Computed values

With PBE, we obtain for PtNi3 (space group C2/m, monoclinic) (-0.5% uniaxial strain along [001]) a unit-cell edge length a of 8.946 Å, a b lattice parameter of 5.177 Å, a unit cell dimension c of 4.445 Å, a calculated density of 12.64 g/cc, a mean nearest-neighbour (NN) spacing of 2.536 Å and a shortest center-to-vertex distance in the Ni coordination polyhedron of 2.527 Å.
Calculations on MnFe3Ni12 (space group P4/mmm) with SevenNet-0 (machine-learned potential) yield a G_VRH of 56.86 GPa, a VRH-averaged elastic modulus E of 154.0 GPa, an elastic constant C11 of 225.0 GPa, an elastic constant C12 of 151.7 GPa, an elastic constant C13 of 152.3 GPa and an elastic constant C33 of 222.5 GPa.
With CHGNet 0.3.0 (machine-learned potential), we obtain for an isolated sheet of VTe2 a lowest zone-center optical phonon frequency (negative if imaginary) of 65.01 cm^-1.
With PBEsol, we obtain for WO2 (space group P4_2/mnm, tetragonal) (on the lattice of RuO2) a mean nearest-neighbour (NN) spacing of 1.901 Å and a mean W-site bond distance (CN = 6) of 1.962 Å.
With PBE+D3, we obtain for NaLaS2 (space group R-3m, rhombohedral) (remark: doubtful: it includes the strain energy of another functional's geometry) an E_f of -2.0 eV per atom.
Calculations on dhcp Ag with PET-OMAD-S (machine-learned potential) yield an average volume per atom of 17 Å³ per atom. In experiments on it, the volume is 18.04 Å³/atom (diffraction).
With r2SCAN, we obtain for InAlO3 (space group R3c) (remark: doubtful: it includes the strain energy of another functional's geometry) an E_f of -2.6 eV per atom.
With PBE, we obtain for Ba4AlGa3Si4H4 (space group P3m1, trigonal) a conduction-band effective mass of 0.30 m_e.
Calculations on AgAu2Sn (space group F-43m) with PBE (remark: doubtful: it includes the strain energy of another functional's geometry) yield an E_f of 0.0 eV per atom.
Calculations on HgBa2Ca2Cu3O8 (space group P4/mmm) (+0.5% biaxial strain in the (001) plane) with PBE yield an average volume per atom of 16 Å³ per atom.
Calculations on CuCo2Ni3 (space group C2/m) with PBE yield a density of states at the Fermi energy of 0.805 states/eV per atom, a DOS spin polarization near E_F of -61.94 % and a maximum site-projected spin moment of 1.666 μ_B.
Calculations on hexagonal WC (space group P-6m2, hexagonal) with SCAN yield a calculated VBM–CBM gap of 0.0 eV. Experiment gives it a band gap of 0 eV (a metal, no gap).
Calculations on linnaeite (Co3S4) with r2SCAN yield an average volume per atom of 14 Å³ per atom. Experiment gives it a volume of 14.91 Å³/atom (diffraction).
With optB88-vdW, we obtain for PbCdPF (space group P4/nmm, tetragonal) a calculated min. direct gap of 1.063 eV.
Calculations on RuCo2PdSi8 (space group Pmmm, orthorhombic) (at 16 GPa) with PBEsol yield an average volume per atom of 13 Å³ per atom.
Calculations on AlB2N3 (space group Cm) (-1% uniaxial strain along [001]) with PBE yield a unit-cell edge length a of 5.828 Å, a b lattice parameter of 2.640 Å, a unit cell dimension c of 6.985 Å, a calculated density of 2.856 g/cc, a mean nearest-neighbour (NN) spacing of 1.541 Å and a shortest center-to-vertex distance in the B coordination polyhedron of 1.478 Å.
With PBEsol, we obtain for HfTiN2 (space group C2, monoclinic) (-1.2% biaxial strain in the (001) plane) a density of states N(E) averaged over approximately E_F ± 0.4 eV of 0.378 states/eV per atom, a total energy per atom referenced to zero strain of 4.782 meV atom⁻¹ and a mean in-plane stress σ_∥ (positive = tensile) of -6.179 GPa.
Calculations on LiAsF6 (space group R-3, rhombohedral) (+1% biaxial strain in the (10-10) plane) with PBE yield a total energy per atom referenced to zero strain of -0.183 meV atom⁻¹ and a mean in-plane stress σ_∥ (positive = tensile) of 0.496 GPa.
With LDA, we obtain for Al2PAs (space group P3m1, trigonal) (+3.6% shear strain between [1-100] and [0001]) a hole effective mass (harmonic mean over directions) of 0.331 m_e, a total energy per atom referenced to zero strain of 3.059 meV atom⁻¹ and a σ_shear of 1.284 GPa.
Calculations on NdAu2Si2 (space group I4/mmm, tetragonal) with rSCAN (remark: not the ground state) yield a density of states N(E) averaged over approximately E_F ± 0.2 eV of 0.747 states/eV per atom, a DOS spin polarization near E_F of 63.33 % and a maximum site-projected spin moment of 2.851 μ_B.
With LDA, we obtain for Ba2AgSb (space group Fm-3m, cubic) (+1% biaxial strain in the (110) plane) a lowest zone-center optical phonon frequency (negative if imaginary) of 51.41 cm^-1.
Calculations on fluorite-type CoSi2 (space group Fm-3m, cubic) (+1.6% biaxial strain in the (001) plane, other dimensions held) with MACE-MPA-0 (machine-learned potential) (remark: without LO-TO splitting) yield a highest optical phonon frequency at Γ of 306 cm^-1.
With r2SCAN, we obtain for InAl3O6 (space group Cm, monoclinic) a unit-cell edge length a of 12.25 Å, a b lattice parameter of 3.038 Å, a unit cell dimension c of 5.813 Å, a calculated density of 4.594 g/cc, a mean nearest-neighbour (NN) spacing of 1.816 Å and a lattice angle β of the conventional cell of 102.9 °.
Calculations on KRuHf2O6 (space group C2/m, monoclinic) with MACE-MPA-0 (machine-learned potential) yield a bulk modulus B of 74 GPa.
Calculations on PbGeAs2 (space group R3m, rhombohedral) with PBE+D3(BJ) yield an average volume per atom of 30 Å³ per atom.
With LDA, we obtain for A15 Zr3Au (space group Pm-3n, cubic) a density of states N(E) averaged over approximately E_F ± 0.2 eV of 1.039 states/eV per atom.
Calculations on Li2HOI (space group Pnma) with RPBE yield a calculated VBM–CBM gap of 4.5 eV.
Calculations on TiMo3N4 (space group P2/m, monoclinic) (+1.6% biaxial strain in the (001) plane, other dimensions held) with PBEsol yield a density of states N(E) averaged over approximately E_F ± 0.2 eV of 0.428 states/eV per atom, a total energy per atom referenced to zero strain of 11.47 meV atom⁻¹ and a mean in-plane stress σ_∥ (positive = tensile) of 12.00 GPa.
With MACE-MPA-0 (machine-learned potential), we obtain for Pt2GeSi (space group Pmc2_1, orthorhombic) a bulk modulus B of 167 GPa.
With PBE+D3(BJ), we obtain for Se (space group P3_121, trigonal) (+3.6% shear strain between [0001] and [11-20]) a total energy per atom referenced to zero strain of 3.790 meV atom⁻¹ and a σ_shear of 1.373 GPa.
Calculations on MnCoNi6 (space group Pmm2, orthorhombic) with LDA yield a density of states N(E) averaged over approximately E_F ± 0.2 eV of 1.266 states/eV per atom, a DOS spin polarization near E_F of -46.29 % and a maximum site-projected spin moment of 2.889 μ_B.
With PBE, we obtain for Mn6GaBi (space group P-6m2, hexagonal) (+1.6% uniaxial strain along [0001]) a magnetization M of 1.3 Bohr magnetons per atom.